First-principles data

formula  symmetry  case  functional  calculated electronic band gap [eV]  measured
ZnSb2O6  No. 136  -  B3LYP  2.7  band gap = 3.31 eV (single crystal, 295 K, UV-vis absorption edge)
BiSeI  No. 62  on the r2SCAN+rVV10 structure  HSE06 with spin-orbit coupling  1.4  optical gap = 1.28 eV (optical absorption)